Computed values

| formula | space group | method | atomic volume [Å^3/atom] | experiment |
|---|---|---|---|---|
| SrNiSi2 | R-3m | PBEsol | 19 | - |
| monoclinic Rb2SbSnH | P21/m, #11 | r2SCAN | 35 | - |
| orthorhombic Ba8Te2SeSI4 | Immm, #71 | PET-OMAD-S (machine-learned potential) | 38 | - |
| tetragonal LiYS2 | I41/amd, #141 | r2SCAN | 21 | - |
| rhombohedral CdHg3SeS3 | R3m, #160 | PET-MAD-S 1.6 (machine-learned potential) | 27 | - |
| trigonal Na2LiCoH6 | P-3m1, #164 | r2SCAN | 10 | - |
| Sr3GeO | Pnma | PBEsol | 25 | volume = 25.73 Å³/atom (diffraction) |
| Cu2Sb-type MnAlGe | P4/nmm | PET-OMat-S (machine-learned potential) | 15 | volume = 15.15 Å³/atom (diffraction) |
| AuInO2 | R-3m | r2SCANh | 15 | - |
| rhombohedral La8As5S3 | R-3m, #166 | MS1 | 28 | - |
| zinc-blende ScN | F-43m, #216 | PBEsol | 14 | ScN (Fm-3m): volume = 11.46 Å³/atom (diffraction) |
| Y2Sc4AsS5 | P1 | r2SCAN+SOC | 19 | - |